Computed values

At the HSE06 level, orthorhombic ZrCuAl (space group Imma, no. 74) shows a magnetic moment of 0.39 μB/atom.

At the SOGGA level, tetragonal CuNb₂Sb₃ (space group P-4m2, no. 115) shows a compression modulus of 141 GPa.

According to optB88-vdW, orthorhombic Ti₂NbMoS₈ (space group Pmm2, no. 25) ([100] axis strained by +2%, remaining dimensions unchanged) has an average DOS within approximately ±0.4 eV of the Fermi level of 0.518 states/eV per atom.

According to TM, Cr4Cd2CAs (space group P-3m1) (remark: not the ground state; doubtful) has an average DOS within approximately ±0.2 eV of the Fermi level of 0.939 states/eV per atom.

At the r2SCAN level, tetragonal Cu₂ZnGaTe₄ (space group I-4, no. 82) (uniaxially strained by -1% along [100]) shows an average DOS within approximately ±0.2 eV of the Fermi level of 0.434 states/eV per atom, a strain energy E_s of 0.532 meV/atom and a uniaxial stress σ (positive in tension) of -0.620 GPa.

At the HSE12s level, Ba2InSbO6 (space group P4/mmm) shows a calculated direct band gap of 2.846 eV.

According to PBEsol+DMFT, TaTiPtSe6 (space group Cm) (at 1 GPa) has a largest local d moment surviving at long times in the paramagnet of 0.264 μ_B, a max. d-shell μ_inst of 1.519 μ_B and a ratio of the quasiparticle effective mass to the band mass of 1.136.

At the HSEsol+SOC level, FeTi2Te4 (space group C2/m) shows an average DOS within approximately ±0.2 eV of the Fermi level of 0.491 states/eV per atom.

At the SevenNet-l3i5+D3(BJ) (machine-learned potential) level, monoclinic Sr₂LaNbO₆ (space group C2/m, no. 12) (remark: without LO-TO splitting) shows a highest-frequency Γ mode without LO–TO splitting of 733 cm^-1.

According to SCAN, monoclinic MoW₆ (space group C2/m, no. 12) (at a pressure of 6 GPa) has an average DOS within approximately ±0.2 eV of the Fermi level of 0.441 states/eV per atom.

At the MACE-MPA-0 (machine-learned potential) level, rhombohedral CoCu₆ (space group R-3m, no. 166) shows a compression modulus of 136 GPa.

According to LDA (VWN), Rh2CoAl3 (space group P4/mmm) has an average DOS within approximately ±0.2 eV of the Fermi level of 0.336 states/eV per atom and a maximum local spin moment of 0.000 μ_B.

At the r2SCAN level, FeCo5Al4 (space group P4/mmm) (at 20 GPa) shows a V/N of 10.4 Å3/atom.

At the optB88-vdW level, scheelite-type BaWO₄ (remark: doubtful) shows a m_e* of 1.54 m₀.

According to MS2, monoclinic ordered Mg₀.₅Cd₀.₅S (space group Cm, no. 8) has a calculated direct band gap of 2.526 eV.

At the HSE06 level, tetragonal CuGaSe₂ (space group P4₂/m, no. 84) shows a V/N of 29.9 Å3/atom. Experimentally, CuGaSe2 (I-42d) has a volume of 21.76 Å³/atom (293 K, diffraction).